| Crystal | Space group | Case | Functional | Remark | Result | measured |
|---|---|---|---|---|---|---|
| intermetallic PdNi2 | Immm, orthorhombic | - | DFT-PBEsol | - | lowest Γ-point phonon frequency excluding acoustic modes (imaginary reported as negative) 156.4 cm⁻¹ | - |
| ordered Ge1.5Si1.5N4 | R3, rhombohedral | biaxial ε_∥ = +1%, (0001) plane | MACE-MPA-0 (machine-learned potential) | - | energy difference ΔE with respect to the unstrained lattice 3.154 meV per atom; mean biaxial stress (tension positive) 4.599 GPa | - |
| Rb2ZnNiCl6 | P-3m1 | - | DFT-r2SCAN | - | net magnetic moment μ 0.20 μB/atom | - |
| La2TiNiO6 (lanthanum titanium nickel oxide) | P4/mmm, tetragonal | - | DFT-PBEsol | - | average volume per atom 11.5 Å3/atom | - |
| fcc Ir | Fm-3m | - | CHGNet 0.3.0 (machine-learned potential) | - | average volume per atom 14.6 Å3/atom | volume 14.15 Å³/atom (diffraction) |
| IrPt2NiSi4 (iridium platinum nickel silicide) | Pm, monoclinic | - | PET-OMat-S (machine-learned potential) | - | formation energy per atom -0.64 eV atom⁻¹ | - |
| pyrochlore Lu2Zr2O7 | Fd-3m | - | DFT-HSE06 | - | computed lowest direct band-gap energy E_dir 3.907 eV | - |
| intermetallic Ir3Pt | Pm-3m, cubic | constrained to the Ni3Pt lattice | DFT-PBEsol | - | computed band-gap energy 0.00 eV | - |
| MgSnTa2O8 | Amm2 | - | mBJ | - | directional harmonic mean hole mass ⟨1/m_h*⟩⁻¹ 1.820 m_e | - |
| intermetallic ZrNbNi2 | Pm, monoclinic | - | DFT (LDA) | - | DOS within ~0.2 eV of E_F 1.103 states/eV per atom; average electron speed at the Fermi level 1.882 10⁵ m/s | - |
| BiSbTe3 | - | sheet | DFT-PBE | - | electron affinity χ 4.44 eV | - |
| Rb2PtC2 | P-3m1 | - | CHGNet 0.3.0 (machine-learned potential) | without LO-TO splitting | highest phonon wavenumber at q = 0 (without LO–TO splitting) 1700 cm⁻¹ | highest zone-centre phonon 1833 cm⁻¹ (powder, Raman) |